{"formula": "GeYSbS₄", "sg": "I4̄m2", "case": "on the lattice of GeInSbS4", "xc": "GGA-PBE", "average distance from each atom to its closest neighbor [Å]": 2.693, "avg. NN distance at the Y site (6 neighbors) [Å]": 2.711}
{"formula": "Sr2HfTaO6", "sg": "C2/m", "xc": "GGA-PBEsol", "E_f [eV/atom]": -3.23}
{"formula": "barium niobium titanium oxide (Ba₃NbTi₂O₉)", "sg": "P4/mmm", "xc": "LAK", "remark": "doubtful: it includes the strain energy of another functional's geometry", "E_f [eV/atom]": -3.38}
{"formula": "intermetallic AuIn", "sg": "Pm3̄m", "xc": "WC", "electronic density of states near the Fermi level (within about 0.2 eV) [states/eV per atom]": 0.435, "mean Fermi velocity ⟨vF⟩ [10⁵ m/s]": 10.64}
{"formula": "platinum nickel silicide (PtNiSi)", "sg": "F4̄3m", "case": "+3% biaxial strain in the (110) plane", "xc": "GGA-PBE", "electronic density of states near the Fermi level (within about 0.2 eV) [states/eV per atom]": 0.453, "mean Fermi velocity ⟨vF⟩ [10⁵ m/s]": 6.173}
{"formula": "hexagonal close-packed strontium", "xc": "GGA-PBEsol", "V/N [A^3/atom]": 52.3, "measured": "Sr (Fm-3m): volume = 56.32 Å³/atom (diffraction)"}
{"formula": "zirconium titanium platinum silicide (ZrTiPt₂Si₄)", "sg": "Pm", "xc": "GGA-PBE", "shortest center-to-vertex distance in the Pt coordination polyhedron [Å]": 2.525, "distance from Pt to its farthest first-shell neighbor [Å]": 2.748}
{"formula": "thallium cadmium titanium telluride (Tl₂CdTiTe₄)", "sg": "I4̄2m", "xc": "GGA-PBE", "calculated direct gap Eg,dir [eV]": 1.064}
{"formula": "Ge3Si3N8", "sg": "Cc", "case": "+2% biaxial strain in the (010) plane", "xc": "GGA-PBE", "electron band mass [mₑ]": 0.35}
{"formula": "Hf₂TiSiO₈", "sg": "I4̄m2", "xc": "LAK", "orientationally averaged effective hole mass (harmonic average) [mₑ]": 4.658}
{"formula": "intermetallic AuCu₃Sn₄", "sg": "P2/m", "xc": "GGA-PBE", "V/N [A^3/atom]": 20.5}
{"formula": "magnesium calcium mercury oxide (Mg₂CaHgO₄)", "sg": "R3m", "case": "at 15 GPa", "xc": "PBE+D3(BJ)", "V/N [A^3/atom]": 10.7}
{"formula": "Al3NSb2", "sg": "Immm", "xc": "PET-OMAD-S (machine-learned potential)", "remark": "doubtful: it includes the strain energy of another functional's geometry", "E_f [eV/atom]": -0.13}
{"formula": "rock-salt stannous sulfide", "sg": "Fm3̄m", "xc": "r²SCAN", "aggregate compressional wave velocity VP [km/s]": 4.507, "aggregate shear-wave velocity VS [km/s]": 2.556, "Debye characteristic temperature from elastic data [K]": 291.4, "measured": "SnS (Pnma): longitudinal speed of sound = 3715 m/s (ultrasonic pulse echo), transverse speed of sound = 1701 m/s (ultrasonic pulse echo); SnS (orthorhombic, Pnma): Debye temperature = 270 K (80 K)"}
{"formula": "intermetallic Fe₃Pt₂Ni₇", "sg": "Pmmm", "xc": "GGA-PBEsol", "magnetization M [Bohr magnetons per atom]": 1.22}
{"formula": "intermetallic IrPtCu", "sg": "P3m1", "xc": "PET-OMat-S (machine-learned potential)", "c44 [GPa]": 76.85, "Poisson's ratio (Hill)": 0.319, "aggregate compressional wave velocity VP [km/s]": 4.526, "aggregate shear-wave velocity VS [km/s]": 2.335, "Debye characteristic temperature from elastic data [K]": 321.9}